First-principles data

We ran HSEsol on the (110) surface plane of cubic cadmium selenide (F-43m) (slab thickness = 6.6 Å) and found that its calculated smallest direct gap is 2.288 eV. Experimentally, bulk CdSe (sphalerite, F-43m) has a band gap of 1.7 eV (300 K, direct).
We ran PBEsol on the (010) surface of Fe3Co (Cmmm) (7.9 Å film) (remark: doubtful) and found that its density of states within about 0.2 eV of the Fermi level is 0.884 states/eV per atom and its spin polarisation near the Fermi level is -44.64 %.
When the (11-20) surface of LiFeN (P63mc) (7.3 Å film) is calculated with PET-OMat-S (machine-learned potential), the surface energy is 1.32 J/m2.
We ran r2SCAN+D3(BJ) on Se substituting for Cl in alpha-BeCl2 (Ibam) (1 in 20) and found that its calculated widest gap near the Fermi level is 4.488 eV and its calculated gap between filled and empty levels is 1.575 eV.
When Zn_In (site 2 of 2) in Al2InSb3 (P3m1) (25% Zn-doped) is calculated with PBEsol, the lattice constant a is 4.391 Å, the lattice constant c is 21.86 Å, the mean distance from the doped site to its 4 nearest neighbours is 2.663 Å and the change in volume per atom is -1.909 %.
When Cu3AgO2 (R-3m) is calculated with HSE06, the calculated band gap is 1.86 eV.
When Lu2SO2 (Ima2) is calculated with rVV10 (remark: doubtful: it includes the strain energy of another functional's geometry), the energy of mixing from Lu2S3 and Lu2O3 in the R-3c structure is 46.92 meV/atom.
When P substituting for Se in 1T-HfSe2 (P-3m1) (1 in 18) is calculated with PBE+D3(BJ), the lattice constant a is 3.707 Å, the lattice constant c is 6.029 Å, the mean distance from the doped site to its 3 nearest neighbours is 2.525 Å and the change in volume per atom is -1.979 %.
When Na2TaNbO6 (R3) is calculated with MACE-MPA-0 (machine-learned potential), the shear modulus (Hill average) is 57.67 GPa, the Young's modulus (Hill average) is 147.4 GPa, the elastic constant C11 is 208.4 GPa, the elastic constant C12 is 68.79 GPa, the elastic constant C13 is 64.19 GPa and the elastic constant C33 is 186.8 GPa.
When the (101) surface plane of NiMo (P4/mmm) (slab thickness = 6.4 Å) is calculated with vdW-DF-cx, the density of states within about 0.2 eV of the Fermi level is 1.060 states/eV per atom.
When Ta3C2P (R32) is calculated with PET-OMAD-S (machine-learned potential), the shear modulus (Hill average) is 105.9 GPa, the Young's modulus (Hill average) is 277.2 GPa, the highest zone-centre vibration of the computed cell is 480.3 cm⁻¹ and the energy of mixing from TaP and TaC in the P-6m2 structure is 183.7 meV/atom.
When quartz (silica) (P3221) is calculated with LAK (remark: doubtful: it includes the strain energy of another functional's geometry), the formation energy is -3.07 eV/atom. Experiment gives it a formation enthalpy of -910.6 kJ/mol (298.15 K, CODATA key value).
When the (0001) surface plane of IrMn3 (P63/mmc) (slab thickness = 4.0 Å) is calculated with PBEsol (remark: doubtful), the mean distance to the nearest neighbour is 2.334 Å, the distance between the film's outermost nuclei is 1.968 Å and the shortest distance between two atoms is 2.302 Å.
We ran MACE-MPA-0 (machine-learned potential) on neutral V_O (6-fold site) in orthorhombic perovskite potassium niobate (30 atoms per supercell, pure elements as reference) and found that its formation energy is 4.52 eV.
We ran SevenNet-0 (machine-learned potential) on Sr2OS (R-3m) and found that its volume is 22.7 Å³/atom.
We ran PBE on Nb2MgPbSr2O9 (P-3m1) and found that its formation energy is -2.64 eV/atom.
We ran PBE+D3(BJ) on Bi_Se (site 6 of 6) in SnZrHfSe6 (P3m1) (substituted fraction x = 1/24) (remark: doubtful: the moment doesn't fit the electron count, so bands are partly filled on this k-mesh) and found that its net spin moment of the cell is 0.713 μB and its largest spin moment on one atom is 0.118 μB.
We ran LDA on a 2D slab of WSSe (P-3m1) (layer count 1) (remark: doubtful) and found that its electron affinity is 3.87 eV.
When Cd2HgZn2S5 (R3m) is calculated with LDA (remark: doubtful: it includes the strain energy of another functional's geometry), the formation energy is -0.65 eV/atom.
When Cd_Al in AlGa2InO6 (R3) (substituted fraction x = 1/4) is calculated with PBEsol+D3(BJ) (remark: doubtful: it includes the strain energy of another functional's geometry), the substitution energy is 7.12 eV.
When Ga2AlAs2Sb (P3m1) is calculated with PBE (remark: doubtful), the shear modulus (Hill average) is 30.38 GPa, the Young's modulus (Hill average) is 77.42 GPa, the elastic constant C11 is 99.49 GPa, the elastic constant C12 is 44.16 GPa, the elastic constant C13 is 27.46 GPa and the elastic constant C33 is 117.3 GPa.
When the (001) surface plane of NaSbO2 (sodium antimonite) (C2/c) (slab thickness = 8.7 Å) is calculated with HSE06@PBE, the calculated smallest direct gap is 3.045 eV.
We ran LDA on 1T-titanium diselenide and found that its density of states within about 0.2 eV of the Fermi level is 0.322 states/eV per atom and its mean Fermi velocity is 3.900 10⁵ m/s.
We ran PBEsol on the (100) surface of TaNbN2 (Imm2) (7.3 Å film) and found that its surface energy is 3.34 J/m2.
When the (110) surface plane of α-cesium chloride (Pm-3m) (slab thickness = 5.8 Å) is calculated with HSE06@PBE, the calculated band gap is 5.59 eV. As measured, bulk CsCl (Pm-3m) has a band gap of 8.3 eV.
We ran optB88-vdW on a 2D slab of Sn2HfSe6 (C2/m) (layer count 1) and found that its ionization potential is 6.14 eV.
When the (001) surface of Ta2NbGe6 (C222) (20.4 Å film) is calculated with PBEsol, the work function is 4.46 eV.
We ran PBE on the (10-10) surface plane of NiCo2Si6 (P-3m1) (slab thickness = 13.1 Å) and found that its density of states within about 0.2 eV of the Fermi level is 0.369 states/eV per atom.
We ran rev-vdW-DF2 on a sheet of Ge4SSeTe2 (Pm) (1 layer) and found that its mean distance to the nearest neighbour is 2.599 Å, its height between the outermost atoms is 8.707 Å, its lattice constant a is 4.037 Å and its lattice constant b is 4.305 Å.
When GeBi2Te4 (R-3m) is calculated with PBEsol, the calculated band gap is 0.47 eV. Measurements on it find a band gap of 0.2 eV.
We ran r2SCAN on a neutral Zn vacancy (site 1 of 2) in Zn3SiGe2N6 (C2/m) (36-atom cell) and found that its mean outward shift of the defect site's first shell of neighbours is 0.070 Å and its largest shift of a host atom is 0.167 Å.
We ran PBE on the (001) surface of Ge2Si (Cmcm) (6.6 Å film, hydrogen-capped) and found that its ionization potential is 4.60 eV.